Formula & Space group & Theory & Remark & Result & experiment \\
\hline
Dy4 Mg1 S7 & Cm, monoclinic & hybrid DFT (HSE06) & 4f levels left out & calculated direct gap E_g^dir 2.17 eV & - \\
As2 Ba1 O12 W2 & P21/c, monoclinic & hybrid DFT (HSE06) & - & calculated direct gap E_g^dir 5.01 eV; calculated E_g^SOC 4.97 eV & - \\
Ba3ZnO4 & Pnma & hybrid DFT (HSE06) & - & calculated direct gap E_g^dir 4.36 eV; calculated E_g^SOC 4.36 eV; mass per unit volume 6.27 g cm⁻³; energy above the lowest-energy combination of other phases 96 meV per atom & - \\
Bi3 In5 O12 & Ia-3d, cubic & hybrid DFT (HSE06) & - & calculated direct gap E_g^dir 3.75 eV & - \\
Ga2 Sn1 Te1 & I-42d, tetragonal & HSE06+D3 & - & calculated direct gap E_g^dir 0.88 eV; calculated E_g^SOC 0.68 eV; mass per unit volume 5.58 g cm⁻³; energy above the lowest-energy combination of other phases 46 meV per atom & - \\
ScMoO4 & P-1 & hybrid DFT (HSE06) & - & calculated direct gap E_g^dir 1.92 eV; calculated E_g^SOC 1.91 eV & - \\
chalcopyrite CdSiAs2 & - & HSE06+D3 & - & calculated direct gap E_g^dir 1.69 eV; mass per unit volume 5.24 g cm⁻³; energy above the lowest-energy combination of other phases -45 meV per atom & band gap 1.55 eV (chalcopyrite), density 5.12 g/cm³ (chalcopyrite, X-ray density, X-ray diffraction) \\
HgAl2Te4 & I-4 & hybrid DFT (HSE06) & - & calculated direct gap E_g^dir 1.92 eV & - \\
Mg3 Nb6 O11 & P-3m1, trigonal & hybrid DFT (HSE06) & - & calculated direct gap E_g^dir 1.69 eV & - \\
Ba1 O3 Zn2 & Cmc21, orthorhombic & hybrid DFT (HSE06) & - & calculated direct gap E_g^dir 3.55 eV; calculated E_g^SOC 3.54 eV & - \\
olivine-type Ca2SiS4 & - & hybrid DFT (HSE06) & - & calculated direct gap E_g^dir 4.26 eV & - \\
Ag2CO3 & P21/m & hybrid DFT (HSE06) & - & calculated direct gap E_g^dir 2.66 eV; calculated E_g^SOC 1.87 eV & optical gap 2.36 eV (from a Tauc plot for an indirect gap, at an unstated temperature, by diffuse reflectance, on a powder) \\